r2SCAN meta-GGA predicts that YRhC2 (Amm2) has a lowest ω_opt(Γ) (< 0 if imaginary) of 152.3 cm-1.
rSCAN gives SiGeC2 (Ama2) a computed energy gap of 0.00 eV.
evGW0@PBEsol gives GaAl3N4 (P-4m2) a computed smallest direct gap of 4.894 eV. In experiments on Al0.75Ga0.25N (alloy, wurtzite, P63mc), the band gap is 5.25 eV (film, 300 K, deep-UV photoluminescence).
DFT (PBEsol) predicts that HfNbAsP (P6_3mc) has a heat of formation of -1.01 eV per atom.
SCAN+rVV10 predicts that Ag2AlSn (P4/mmm) has a V/N of 18.6 A^3/atom.
r²SCAN+SOC gives CdAg (I4_1/amd) (on the lattice of AuAg) a computed energy gap of 0.00 eV. In experiments on unstrained CdAg (Pm-3m), the band gap is 0 eV (metallic, no gap).
PET-OMAD-S (machine-learned potential) gives ZrIrCu (Cmcm) a lowest ω_opt(Γ) (< 0 if imaginary) of 95.98 cm-1.
PET-OMAD-S+D3(BJ) (machine-learned potential) predicts that chalcopyrite AgGaS2 (I-42d) has a V/N of 20.3 A^3/atom. When AgGaS2 (I-42d) is measured, the volume is 21.30 Å³/atom (diffraction).
DFT (PBEsol) predicts that ScSb2Se3SBr (Cm) (remark: doubtful) has an orientationally averaged electronic relative permittivity ε_r,∞ of 11.51 and a static refractive index n(0) averaged over directions of 3.392.
r2SCAN meta-GGA gives Ga2Al3P4As (Imm2) (-1.2% biaxial strain in the (010) plane) a d_max from As to its first coordination shell of 2.423 Å and a lattice strain Δd/d_0 of the (010) planes of 0.709 %.
PET-OMat-S (machine-learned potential) predicts that LaNi2Ga (R-3m) has a lowest ω_opt(Γ) (< 0 if imaginary) of 84.39 cm-1.
rVV10 predicts that 4Hb-tantalum disulphide (P6_3/mmc) (-0.5% biaxial strain in the (0001) plane) has a V/N of 19.6 A^3/atom. Measurements on unstrained TaS2 (Fmm2) find a volume of 35.06 Å³/atom (diffraction).
HSE06 hybrid DFT gives TaNb2Mo2Rh (I4mm) an isotropic aggregate V_S of 2.488 km/s and an elastic Debye temperature θ_D of 329.3 K.
PET-OMat-S (machine-learned potential) predicts that HfTaAl2 (P4/mmm) has a B_0 of 132 GPa.
OFR2 gives Na4H2O2BrCl (Pm) a computed energy gap of 3.87 eV.
rVV10 predicts that Sc4Se3SCl4 (Fmm2) (+2% biaxial strain in the (001) plane, other dimensions held) (remark: without LO-TO splitting) has a top zone-centre optical mode of 302 cm-1.